Computed values

vdW-DF-cx run on SnB₂Te₄ (I422, No. 97) finished: calculated minimum direct band gap = 0.987 eV
PBEsol+D3(BJ) run on Au₃PO₄ (P-43m, No. 215) finished: N(E) within ~0.2 eV of E_F = 0.286 states/eV per atom
CAM-B3LYP run on TiCaP₂O₈ (C2/m, No. 12), biaxial ε_∥ = +3.6%, (100) plane finished: calculated minimum direct band gap = 7.210 eV, optical transition energy (median) = 15.30 eV
MACE-MPA-0 (machine-learned potential) run on Ga₄Zr₃ (Immm, No. 71), biaxially strained by +1% in the (001) plane, cell otherwise fixed finished: energy difference ΔE with respect to the unstrained lattice = 2.914 meV per atom, mean in-plane normal stress in the tension-positive convention = 2.410 GPa
optB88-vdW run on Al₃Ir₃NbTa₂ (Amm2, No. 38) (remark: doubtful: it includes the strain energy of another functional's geometry) finished: formation energy from the elements = -0.7 eV atom⁻¹
rMS-RPBEl run on Mn₃N (P6₃22, No. 182) finished: magnetic moment = 2.2 μB per atom
PET-OMAD-S (machine-learned potential) run on AgCu₂ (P6₃/mmc, No. 194) (remark: without LO-TO splitting) finished: maximum zone-center phonon frequency (no LO-TO splitting) = 235 cm⁻¹
RPA@r2SCAN run on CsCl-type LaSb (Pm-3m) finished: formation energy from the elements = -1.0 eV atom⁻¹ [measured: LaSb (Fm-3m): formation enthalpy = -261.1 kJ/mol (300 K, direct-reaction isoperibol calorimetry)]
DFT (PBEsol) run on ordered CaAuGa₁.₅Al₀.₅ (Cm, No. 8), under uniaxial strain of +3.6% in the [100] direction finished: N(E) within ~0.2 eV of E_F = 0.297 states/eV per atom, energy difference ΔE with respect to the unstrained lattice = 8.499 meV per atom, tension-positive uniaxial stress = 3.837 GPa
hybrid DFT (HSE06) run on HfSiO4 (I41/amd), -0.5% uniaxial strain along [001] finished: calculated bandgap = 7.2 eV [measured: unstrained HfSiO4 (amorphous): band gap = 6.0 eV]
DFT (PBEsol) run on PdAu6Al (I4/mmm) finished: bulk modulus B = 172 GPa
DFT (r2SCAN) run on B11 TiAg (P4/nmm) finished: elastic modulus C33 = 156.5 GPa, elastic modulus C44 = 63.07 GPa, Poisson's ratio (Voigt–Reuss–Hill average) = 0.321, longitudinal wave speed c_L in a polycrystal = 4.842 km s⁻¹, transverse elastic wave velocity in the polycrystal = 2.486 km s⁻¹, Debye temperature (elastic) = 321.4 K